DFT results

We ran GFN1-xTB (tight binding) on zinc blende CuCl (-1% uniaxial strain along [001]) and found that its mean atomic volume is 21 A^3/atom. As measured, unstrained CuCl (F-43m) has a volume of 19.90 Å³/atom (diffraction).
We ran PET-MAD-S 1.6 (machine-learned potential) on In3GaP3Sb (space group Pm) and found that its mean atomic volume is 26 A^3/atom.
We ran rev-vdW-DF2 on ZrMoSn₂S₄Se₄ (space group P3m1) and found that its mean atomic volume is 23 A^3/atom.
When WC-type HfN is calculated with PBEsol, the mean atomic volume is 12 A^3/atom. When HfN (Fm-3m) is measured, the volume is 11.53 Å³/atom (diffraction).
We ran PBE on ZnSnO₂ (space group P4/nmm) and found that its mean atomic volume is 18 A^3/atom.
We ran PBEsol on ZrVSi₂ (space group Pmmm) and found that its mean atomic volume is 15 A^3/atom.
When ThNi₂Ge₂ (space group I4/mmm) is calculated with SevenNet-l3i5 (machine-learned potential), the mean atomic volume is 17 A^3/atom.
We ran PBE+U on NaCrV₂O₆ (space group Cmm2) and found that its mean atomic volume is 14 A^3/atom.
When Sn₂SSe (space group Pmmn) is calculated with PBEsol, the mean atomic volume is 25 A^3/atom.
When AlInGa6Sb8 (space group F-43m) (+2% biaxial strain in the (110) plane) is calculated with PET-OMat-S (machine-learned potential), the mean atomic volume is 32 A^3/atom.
We ran MACE-MPA-0+D3(BJ) (machine-learned potential) on Pb2ZrTiO6 (space group R3m) (+0.5% biaxial strain in the (0001) plane) and found that its mean atomic volume is 14 A^3/atom.
We ran revPBE+D3(BJ) on GeSiO₄ (space group P321) and found that its mean atomic volume is 16 A^3/atom.
When RuPdSi₂ (space group Pmn2₁) is calculated with PET-OMat-S (machine-learned potential), the mean atomic volume is 14 A^3/atom.
When cubic perovskite SrHfO₃ is calculated with PET-OMAD-S+D3(BJ) (machine-learned potential), the mean atomic volume is 14 A^3/atom.
We ran GFN1-xTB (tight binding) on α-Ti (space group P63/mmc) and found that its mean atomic volume is 18 A^3/atom. As measured, it has a volume of 17.64 Å³/atom (diffraction).
When Gd₃Ni₂Ga₅Ge₄ (space group Immm) is calculated with PBE+U, the mean atomic volume is 19 A^3/atom.
When MgPbN₂ (space group P3m1) (at 12 GPa) is calculated with SevenNet-0+D3(BJ) (machine-learned potential), the mean atomic volume is 14 A^3/atom.
When RbYF₄ (space group R3̄m) is calculated with PET-MAD-S 1.6+D3(BJ) (machine-learned potential), the mean atomic volume is 17 A^3/atom.
We ran LDA on PbZnSe2 (space group P3m1) and found that its mean atomic volume is 28 A^3/atom.
When B2 AlNi (space group Pm3̄m) is calculated with r2SCAN, the mean atomic volume is 12 A^3/atom. Experiment gives it a volume of 11.96 Å³/atom (diffraction).
When AsTaO₄ (space group Cmmm) (at 3 GPa) is calculated with PET-OMAD-S+D3(BJ) (machine-learned potential), the mean atomic volume is 12 A^3/atom.
When SiSn (space group P3̄m1) is calculated with PBEsol, the mean atomic volume is 26 A^3/atom.
When MnO (space group I4̄m2) (+0.75% biaxial strain in the (001) plane) is calculated with LDA, the mean atomic volume is 11 A^3/atom. As measured, unstrained MnO (Fm-3m) has a volume of 10.96 Å³/atom (diffraction).
We ran PET-MAD-S 1.6 (machine-learned potential) on Ag₅CdSn₂ (space group Pmm2) (-1% uniaxial strain along [100]) and found that its mean atomic volume is 19 A^3/atom.